ZrHfO3S [Pmm2], in the HfZrO3Se lattice
functional: PBE0@PBE
calculated smallest direct gap: 3.749 eV

ordered CdSe0.375Te0.625 [Pm], Pm chemical order, 50% hetero-pairs
functional: LAK
calculated smallest direct gap: 1.079 eV

ordered W0.75Mo0.25S2 [Pmm2], +1.6% (010) biaxial strain, out-of-plane dimension fixed
functional: rev-vdW-DF2
calculated smallest direct gap: 1.492 eV
experiment: W0.75Mo0.25S2 (alloy, P63/mmc): optical gap 1.9 eV (1 layer, reflectance contrast at room temperature)

In3Ga5Se6S2 [P3m1]
functional: rev-vdW-DF2
calculated smallest direct gap: 0.562 eV

CdBiSe2Cl, sheet
functional: PBEsol
calculated smallest direct gap: 0.771 eV

BAl2N3 [P3m1], at 12 GPa
functional: PBE+D2
calculated smallest direct gap: 4.069 eV

SnZrS4, two-dimensional structure, biaxial in-plane strain ε = +0.5%
functional: PBEsol
calculated smallest direct gap: 0.646 eV

C3Si [P3m1], +1.2% shear, axes [0001] and [1-100]
functional: HSE06@PBE
calculated smallest direct gap: 4.663 eV

GeSn2ZnO4 [P4/nmm]
functional: LDA
calculated smallest direct gap: 0.831 eV

PbSb2O6-type SrSb2O6, biaxially strained by -1.5% in the (0001) plane
functional: HSE06@PBE
calculated smallest direct gap: 4.960 eV

Be2CaAs2 [P-3m1]
functional: PBE
calculated smallest direct gap: 1.359 eV

hexagonal BN, -2.4% [11-20] uniaxial strain
functional: PBE
calculated smallest direct gap: 3.592 eV
experiment: BN (hexagonal (layered), P63/mmc): smallest direct gap 6.42 eV (film, 300 K, photocurrent excitation spectroscopy)

cubic perovskite AlYO3, under 2.5 GPa pressure
functional: SCAN
calculated smallest direct gap: 4.003 eV

GeO2 [C2/c], biaxially strained by -0.5% in the (001) plane
functional: HSE06@PBE
calculated smallest direct gap: 5.566 eV
experiment: unstrained GeO2 (rutile, P42/mnm): optical gap 5.35 eV (direct-allowed transition)

ordered Zr0.5Ti0.5S2 [P-3m1], +3% (0001) biaxial strain, out-of-plane dimension fixed
functional: HSE06
remark: doubtful: the step to a band edge, which was taken from another method's bands, may not hold here
calculated smallest direct gap: 1.007 eV

ordered W0.75Mo0.25Se2 [Pmm2], +3% (010) biaxial strain, out-of-plane dimension fixed
functional: PBE0@PBE
calculated smallest direct gap: 2.250 eV

InY2AlN4 [P-4m2]
functional: HSE06@PBE
calculated smallest direct gap: 1.817 eV

2H delafossite InCuO2, biaxially strained by -2% in the (0001) plane
functional: HSEsol
calculated smallest direct gap: 2.644 eV

GeSiN2O [Cm]
functional: PBE
calculated smallest direct gap: 3.410 eV

AlBi3O6 [R3], biaxially strained by -3% in the (0001) plane
functional: PBE0@PBE
calculated smallest direct gap: 4.427 eV

ordered In0.75Ga0.25Se [P3m1], +1% (0001) biaxial strain, out-of-plane dimension fixed
functional: HSE06@PBE
calculated smallest direct gap: 0.729 eV

Sc7GaN8 [C2/m]
functional: r2SCAN0
calculated smallest direct gap: 3.081 eV

ScAsSe2Te, two-dimensional structure
functional: AM05
calculated smallest direct gap: 0.274 eV

ordered Ba0.5Ca0.5ZrO3 [P4/mmm], starting from P4/mmm structure 1
functional: HSE06@PBE
calculated smallest direct gap: 5.211 eV

SnBi2ZnO6 [R3]
functional: PBE
calculated smallest direct gap: 3.319 eV

zincblende BAs, +2.25% shear, axes [110] and [001]
functional: HSE06
calculated smallest direct gap: 3.873 eV
experiment: unstrained BAs (zinc blende, F-43m): smallest direct gap 4.12 eV (300 K, spectroscopic ellipsometry)

zircon-type ScPO4
functional: WC
calculated smallest direct gap: 4.917 eV

ordered Hf0.5Ti0.5O2 [F-43m]
functional: PBEsol
calculated smallest direct gap: 4.019 eV

Pd3Mg2O8 [P63mc], +3.38% shear, axes [1-100] and [0001]
functional: LDA
calculated smallest direct gap: 0.744 eV

ordered Sb2Al0.5Ga0.5N3 [Cm]
functional: PBE
calculated smallest direct gap: 1.243 eV

NbYO4 [P2/c], initial structure: P2/c
functional: PBE0@PBE
calculated smallest direct gap: 6.462 eV
experiment: NbYO4 (monoclinic fergusonite, C2/c): band gap 4.56 eV (powder, 300 K, diffuse reflectance)

B3AlN4 [P3m1]
functional: HSE06
calculated smallest direct gap: 6.439 eV